First-principles data

r2SCAN+rVV10 predicts that MgZn2TeSe2 (space group I-4m2, tetragonal) has a bulk modulus of 56 GPa.

r2SCAN+rVV10 gives Cu3Mg2VO6 (space group C2/m, monoclinic) a bulk modulus of 147 GPa.

HSE06 hybrid DFT predicts that SiOS3 (space group P31) has a calculated band gap of 3.6 eV.

r2SCAN meta-GGA predicts that YNi4Ge (space group P6_222, hexagonal) has a net magnetic moment of 0.0 μB per atom.

HSE06+D3 predicts that WSeS (space group P-6m2, hexagonal) has a calculated least direct gap of 1.50 eV, a calculated band gap with spin-orbit coupling of 1.14 eV, a density of 9.17 g/cm³ and an energy above competing phases of 12 meV/atom. When WSeS (P3m1) is measured, the optical gap is 1.84 eV (film, 1 layer, photoluminescence band centre). When WSeS (alloy, P63/mmc) is measured, the optical gap is 1.77 eV (1 layer, micro-photoluminescence peak).

r2SCAN+rVV10 predicts that the (130) surface plane of MgNiGa2 (space group Cmcm, orthorhombic) (spin-restricted) has a surface energy of 1.3 J/m².

HSE06 hybrid DFT predicts that Li2MgZr2N4 (space group R-3m, rhombohedral) has a calculated least direct gap of 3.25 eV and a calculated band gap with spin-orbit coupling of 2.38 eV.

r2SCAN meta-GGA gives MgSn2O3 (space group Pnma, orthorhombic) a density of 5.47 g/cm³, an energy above competing phases of 98 meV/atom and a cohesive energy of 4.60 eV/atom.

r2SCAN+rVV10 predicts that zinc blende ZnS has a bulk modulus of 81 GPa. In the lab, it shows a bulk modulus of 76.9 GPa (zincblende, experimental value quoted from literature).

DFT (PBEsol) predicts that the (0001) surface plane of Zr2Co3Ga (space group P6_3/mmc, hexagonal) (spin-restricted) has a surface energy of 2.3 J/m².

the study of a magnetic slab (r2SCAN) gives ordered CoSe0.5S1.5 (space group Pm, monoclinic) a rise of the most magnetic element's moment at the face of -0.41 μB.

r2SCANh gives Lu4BiTa11O36 (space group P-1, triclinic) a calculated band gap with spin-orbit coupling of 3.43 eV, a density of 9.11 g/cm³ and an energy above competing phases of 35 meV/atom.

r2SCAN meta-GGA gives Co3NiGe4 (space group Pm) a bulk modulus of 153 GPa.

r2SCAN meta-GGA predicts that the (0001) surface plane of Li3LaSb2 (space group P-3m1, trigonal) (remark: may be polar) has a surface energy of 0.7 J/m².

r2SCAN meta-GGA gives H_i in Ni2BeSi (space group P2_1, monoclinic) a binding energy of one added H atom of -0.41 eV, a volume that one added H atom takes up of 2.7 Å³ and a change of the cell's net moment with one H atom added of 0.00 μB.

r2SCAN meta-GGA predicts that Mg11Zn4ScS16 (space group I4/mmm, tetragonal) has a shear modulus of 52 GPa and a Young's modulus of 129 GPa.

HSE06, as a correction to r2SCAN+rVV10 gives the (010) surface plane of CaCd3(OH)S3Cl (space group Pmc2_1, orthorhombic) an ionisation energy by HSE06 at the most stable face of 7.84 eV and an electron affinity by HSE06 of 5.46 eV.

r2SCAN+rVV10 gives Ge5Se6 (space group C2/m, monoclinic) a formation energy of -0.2 eV per atom.

r2SCAN meta-GGA predicts that Y2Co2NiSi (space group Cmcm, orthorhombic) has a largest atomic moment of 1.38 μB, a magnetisation of 0.00 T, a size of the spin polarisation at Fermi level of 0.00 % and a lead of parallel spins over the best other order of -19 meV per magnetic atom.

r2SCAN meta-GGA predicts that Co4BeGeB2 (space group I4/mcm, tetragonal) has a density of 7.59 g/cm³, an energy above competing phases of 5 meV/atom, a cohesive energy of 5.10 eV/atom and a states at Fermi level of 0.27 per eV per atom.

r2SCAN meta-GGA gives FeN (space group F-43m, cubic) a density of 5.31 g/cm³, an energy above competing phases of -114 meV/atom and a cohesive energy of 4.88 eV/atom.

r2SCAN meta-GGA gives Va_Hf^{×} in ZnHfN2 (space group P3m1, trigonal) a change of the net moment by a vacancy of 0.00 μB.

r2SCAN meta-GGA predicts that BaBi2S4 (space group C2/c, monoclinic) has a volume of 35 Å³ per atom.

r2SCAN meta-GGA predicts that Ag8Ir8O27 (space group R3m, rhombohedral) has a calculated band gap of 0.0 eV.